## orthorhombic B2CeTc in Pnma
r²SCAN results
E_f: -0.5 eV/atom

## monoclinic Au4MgPt in Cm
r²SCAN results
shear modulus G: 42 GPa
Young's modulus (Y): 114 GPa

## orthorhombic AgMnNaTe2 in Fdd2
r2SCANh results
cell volume per atom: 31 Å^3/atom

## tetragonal AgF6KZn2 in P4/mmm
HSE results
calculated electronic band gap: 4.8 eV

## hexagonal Ge2Y in P6/mmm
r²SCAN results
cell volume per atom: 22 Å^3/atom

## monoclinic CaHfLi2O4 in P2/c
r²SCAN results
ρ: 5.41 g/cm^3
energy relative to the most stable decomposition products: 16 meV per atom
cohesive energy (E_coh): 5.91 eV/atom

## trigonal F3HgPb in P-3m1
HSE results
magnetic moment per atom: 0.0 μ_B/atom

## Na2ZnSiO4 in Pc
r²SCAN results
ρ: 3.39 g/cm^3
energy relative to the most stable decomposition products: -19 meV per atom
cohesive energy (E_coh): 4.80 eV/atom
experiment: density 3.4 g/cm³ (single crystal)

## Hg2O in P21/c
r2SCAN+rVV10 results
E_f: -0.3 eV/atom

## hexagonal Br3NiRb in P63/mmc
r2SCAN+rVV10 results
energy of antiparallel relative to parallel spins with identical cell and atomic positions: -14.4 meV per magnetic atom
change in E_AFM − EFM per 1% volume expansion: 1.22 meV per magnetic atom
excess volume ΔV/V of the FM configuration over the antiparallel configuration: 0.64 %
FM/AFM ratio of local magnetic moment magnitudes: 1.01
relative reduction in EFM − E_AFM at ΔV/V = +1%: 8.5 %
stabilisation energy of antiparallel over parallel spin order on the same fixed structure: 14 meV per magnetic atom

## ZnGa2SiP4 in I-42m
HSE results
calculated minimum direct band gap: 2.14 eV

## WOF4 in I4
r²SCAN results
ρ: 5.36 g/cm^3
energy relative to the most stable decomposition products: -20 meV per atom
cohesive energy (E_coh): 5.19 eV/atom
experiment: WOF4 (phase not stated): density 5.07 g/cm³

## cubic FeIr3 in Pm-3m
GGA-PBE results
maximum local moment m_max: 2.54 Bohr magnetons
magnetization: 0.00 T
magnitude of the spin polarization at the Fermi level: 0.0 %
energy of the lowest non-ferromagnetic order relative to the ferromagnetic state: -136 meV per magnetic atom

## cubic CdPt4Y in F-43m, compare: elements
RPBE results
RPBE equilibrium volume: 18.81 Å^3/atom
energy of formation E_f at the RPBE level: -0.804 eV/atom

## monoclinic AsNiSi in P21/c
r²SCAN results
magnetic moment per atom: 0.0 μ_B/atom

## tetragonal CsCuI2 in I-4m2
r²SCAN results
magnetic moment per atom: 0.0 μ_B/atom

## tetragonal Mn4S5Zn in I-4
r2SCAN+rVV10 results
maximum local moment m_max: 4.10 Bohr magnetons
magnetization: 0.00 T
energy of the lowest non-ferromagnetic order relative to the ferromagnetic state: -170 meV per magnetic atom

## tetragonal F2O9V4 in I4mm
r2SCAN+U results
E_f: -2.3 eV/atom

## K2CuBeCl6 in P21/m
r2SCAN+rVV10 results
ρ: 2.44 g/cm^3
cohesive energy (E_coh): 3.47 eV/atom

## hexagonal Cl3Cr in P63/mcm
r²SCAN results
magnetic moment per atom: 0.0 μ_B/atom
experiment: Cl3Cr (rhombohedral low-temperature phase, R-3): saturation moment per atom 0.75 μB (in a saturating field, 2 K, magnetization)

## orthorhombic AsCdPd2 in Cmcm
r²SCAN results
cell volume per atom: 17 Å^3/atom

## monoclinic Ba2Fe6O11 in C2/m
r2SCAN+U results
E_f: -2.0 eV/atom

## tetragonal BaGa2Se4 in I422
HSE results
calculated electronic band gap: 2.8 eV

## rhombohedral Cl6RuV2 in R-3
r2SCAN+rVV10 results
maximum local moment m_max: 2.42 Bohr magnetons
magnetization: 0.00 T
energy of the lowest non-ferromagnetic order relative to the ferromagnetic state: -42 meV per magnetic atom